Q: What does LAK give for CaC2-type barium dioxide (remark: doubtful: it includes the strain energy of another functional's geometry)?
A: The formation energy from the elements is -2.18 eV/atom.
Measurements on it find a formation enthalpy of -634 kJ/mol, or -2.19 eV/atom (298 K).

Task: estimate the PBEsol result for α-quartz SiO2 (space group P3121).
Answer: formation energy from the elements -2.77 eV/atom
In experiments on SiO2 (P3121), the formation enthalpy is -910.6 kJ/mol (298.15 K, CODATA key value).

Task: estimate the PBE+D3(BJ) result for 3R-tungsten(IV) sulfide.
Answer: formation energy from the elements -0.96 eV/atom
Experimentally, WS2 (hexagonal, P63/mmc) has a formation enthalpy of -259.4 kJ/mol (298 K).

Q: What does SevenNet-l3i5 (machine-learned potential) give for vanadium(IV) sulfide (VS₂) (space group P4₂/mnm)?
A: The formation energy from the elements is -0.70 eV/atom.